DFT results

Q: What does PBEsol+DMFT give for the RhLaGeO (100) surface [P4/nmm] (10.3 Å thin film)?
A: The largest long-lived d-shell local moment in the paramagnetic state is 0.049 Bohr magnetons, the largest instantaneous d-shell magnetic moment is 1.198 Bohr magnetons and the quasiparticle mass enhancement is 1.048.

Task: estimate the r2SCAN+D3(BJ)-ATM result for a neutral missing Nb atom (VNb) (site 1 of 3) in Mo<sub>5</sub>Nb<sub>3</sub>CN<sub>7</sub> [Pm] (32 atoms per supercell).
Answer: DOS near E<sub>F</sub> (about ±0.4 eV) 0.298 states/eV per atom

Q: What does DFT (r2SCAN) give for the AuZr<sub>2</sub>C (001) surface [Cmcm] (7.0 Å thin film)?
A: The average nearest-neighbor distance is 2.402 Å, the geometric slab thickness excluding atomic radii is 4.771 Å and the shortest interatomic distance is 2.259 Å.

Task: estimate the DFT (r2SCAN) result for Pb at the Ga position (PbGa) (site 2 of 2) in Ga<sub>3</sub>Sc<sub>9</sub>O<sub>2</sub> [P-3m1] (1 of 6 replaced).
Answer: a-axis lattice constant 6.199 Å, cell parameter along the c axis 7.586 Å, average nearest-neighbor distance at the 12-coordinate dopant site 3.134 Å and ΔV/V (per-atom volumes) 1.625 %

Q: What does PET-OMAD-S (machine-learned potential) give for RbSb [P212121]?
A: The mean atomic volume is 41.8 Å^3/atom.
As measured, it has a volume of 42.17 Å³/atom (diffraction).

Q: What does hybrid DFT (HSE06) give for the Co<sub>4</sub>ZrGe<sub>6</sub> (001) surface [I-42m] (12.8 Å thin film)?
A: The work function φ is 5.10 eV.

Q: What does DFT-PBEsol give for HfIr2In [I4/mmm] (remark: without LO-TO splitting)?
A: The highest phonon wavenumber at q = 0 (without LO–TO splitting) is 188 cm-1.

Q: What does DFT-PBEsol give for the (100) surface of Y3Pd [Pnma] (7.0 Å film)?
A: The γ<sub>surf</sub> is 1.31 J/m^2.

Task: estimate the HSE03 result for CuWTa<sub>2</sub> [P4/mmm].
Answer: calculated band gap E<sub>g</sub> 0.00 eV

Task: estimate the PET-MAD-S 1.6 (machine-learned potential) result for AlRu<sub>3</sub>Sc<sub>2</sub> [Cmmm].
Answer: incompressibility 153 GPa

Q: What does hybrid DFT (HSE06) give for the (11-20) surface of Al4P3As [P3m1] (3.9 Å film)?
A: The average nearest-neighbor distance is 2.304 Å, the geometric slab thickness excluding atomic radii is 2.540 Å and the shortest interatomic distance is 2.289 Å.

Task: estimate the PBEsol+DMFT result for the Cu<sub>3</sub>AgNi (11-20) surface [R3m] (3.9 Å thin film).
Answer: largest long-lived d-shell local moment in the paramagnetic state 0.640 Bohr magnetons, largest instantaneous d-shell magnetic moment 1.019 Bohr magnetons and quasiparticle mass enhancement 2.591